DFT results

LDA run on La₂ScAlO₆ (lanthanum scandium aluminum oxide) (R-3), on the lattice of La2LuAlO6 finished: average nearest-neighbor distance = 2.048 Å, ⟨dNN⟩ (Sc site, 6-fold coordination) = 2.093 Å
r2SCAN+SOC run on SnSi11 (P3m1) finished: enthalpy of formation = 0.06 eV atom⁻¹
PET-MAD-S 1.6 (machine-learned potential) run on Ta2NbN3 (Imm2), -2.25% uniaxial strain along [010], other dimensions held finished: strain energy per atom = 12.15 meV/atom, uniaxial stress (+ tensile, − compressive) = -16.65 GPa
GGA-PBE run on La2AlTaO7 (Cmmm) finished: directional harmonic mean hole mass ⟨1/mh*⟩⁻¹ = 1.333 m₀
GFN1-xTB (tight binding) run on Ti₄C₃N (R-3m), -1% biaxial strain in the (0001) plane finished: cell volume per atom = 9.5 Å^3/atom
PET-MAD-S 1.6 (machine-learned potential) run on Ni3Sn4 (C2/m) finished: cell volume per atom = 17.7 Å^3/atom [measured: volume 17.86 Å³/atom (diffraction)]
SCAN run on wurtzite HgSe (P63mc) finished: cell volume per atom = 29.2 Å^3/atom [measured: HgSe (F-43m): volume 28.07 Å³/atom (diffraction)]
GGA-PBEsol run on BaAuInAs₂ (barium gold indium arsenide) (P3m1), -1.5% uniaxial strain along [0001] finished: cell volume per atom = 26.8 Å^3/atom